DFT results

cubic PtHfSi in F-43m, No. 216 by WC -> calculated widest gap in the density of states around E_F 1.277 eV, calculated gap between the highest occupied and lowest unoccupied levels 1.277 eV
RbRu2Ge2 in Fddd by PBE -> unit-cell edge length a 6.778 Å, lattice parameter b 10.63 Å, c 12.37 Å, crystal density 6.451 g cm⁻³, mean nearest-neighbour distance 2.616 Å, smallest interatomic separation 2.416 Å
zinc-blende BSb (110), 3.7 Å thick by r2SCAN -> mean nearest-neighbour distance 2.194 Å, extent of the slab's atomic coordinates along the surface normal 2.212 Å, smallest interatomic separation 2.194 Å
tetragonal SnInAg9Sb in P4mm, No. 99, neutral silver vacancy (V_Ag) (next to 8 Ag, 2 In and 2 Sn), 24-atom cell, chemical potentials of the pure elements by PBE (remark: doubtful) -> energy of formation 0.5 eV
orthorhombic VNbTa2O8 in C222, No. 21 by SevenNet-0 (machine-learned potential) -> θ_D from the mean sound velocity 300.2 K
2H-LaBr2, 2D sheet, 2 ML by LDA -> work function 4.3 eV
tetragonal WSi2 (001) in I4/mmm, No. 139, 7.8 Å thick by AM05 -> density of electronic states g(E) within roughly 0.2 eV on either side of the Fermi level 0.600 states/eV per atom
hexagonal HfSSe in P6_3mc, No. 186, 2D sheet, 2 ML by PBE+D3(BJ) -> calculated electronic band gap 0.6 eV
tetragonal Pb3Sr2 in P4/mbm, No. 127 by MACE-MPA-0 (machine-learned potential) -> atomic volume 36 Å3/atom; vs measured: volume = 34.18 Å³/atom (293 K, diffraction)
ZrGa2-type Al2Ti (100), 9.8 Å thick by PBEsol -> density of electronic states g(E) within roughly 0.2 eV on either side of the Fermi level 0.667 states/eV per atom
tetragonal LiSbO2 in P4mm, No. 99, 2D sheet, 1 monolayer by r²SCAN+rVV10 -> calculated lowest direct bandgap 3.224 eV
hexagonal HfSiC2 in P6_3mc, No. 186 by PBE -> unit-cell edge length a 3.309 Å, c 11.18 Å, crystal density 7.224 g cm⁻³, mean nearest-neighbour distance 1.976 Å, smallest interatomic separation 1.901 Å
CV2 in P-3m1, (11-20) surface, 4.3 Å film by PBEsol -> mean nearest-neighbour distance 1.954 Å, extent of the slab's atomic coordinates along the surface normal 2.961 Å, smallest interatomic separation 1.941 Å
TaVSe8 in P422 by PBEsol -> net magnetic moment μ 0.0 Bohr magnetons per atom
rhombohedral AlBN2 (11-20) in R3m, No. 160, 7.1 Å thick by HSE06@PBE -> E_vac − E_CBM 2.3 eV
orthorhombic Hf2SrBaO6 in Cmmm, No. 65 by PBE -> calculated electronic band gap 3.7 eV
TaW2 in Fmmm, (001) surface, 20.3 Å film by SevenNet-l3i5 (machine-learned potential) -> surface energy σ 2.9 J m⁻²
K3AuO in Pm-3m, F substituting for O, 1 in 7 by SevenNet-0 (machine-learned potential) -> substitutional energy -2.8 eV
tetragonal AlZr2 (101) in I4/mcm, No. 140, 16.9 Å thick by r2SCAN -> work function 3.6 eV
monoclinic SnSSe in Pm, No. 6, 2D sheet, 1 monolayer by PBE+D3(BJ) -> E_vac − E_CBM 5.3 eV
rock-salt CsBr, neutral oxygen interstitial (O_i), 32-site supercell by PBE0 -> calculated widest gap in the density of states around E_F 5.229 eV, calculated gap between the highest occupied and lowest unoccupied levels 5.229 eV; vs measured: undoped CsBr (CsCl type, Pm-3m): band gap = 7.3 eV (mostly low-temperature values)
rhombohedral LaOF in R-3m, (0001) surface, 6.7 Å film by r2SCAN -> mean nearest-neighbour distance 2.429 Å, extent of the slab's atomic coordinates along the surface normal 4.735 Å, smallest interatomic separation 2.404 Å
Te-I (0001), 11.9 Å thick by HSE06 -> E_vac − E_CBM 4.9 eV; vs measured: Te (P3121): electron affinity = 4.44 eV (298 K)
tetragonal Pb2SSe (110) in P4mm, No. 99, 9.2 Å thick by PBE -> ionization potential 4.6 eV